Calculated properties

tetragonal scandium gallium nitride Sc2GaN3 (I4/mmm), -2.4% uniaxial strain along [001] / PBE / calculated band gap: 0.40 eV
orthorhombic lead iron niobium oxide Pb2FeNbO6 (Pmm2), spins alternating (010) planes / PBEsol / calculated band gap: 0.00 eV [experiment: PbFe0.5Nb0.5O3 (perovskite, Cm): band gap 2.67 eV (ceramic)]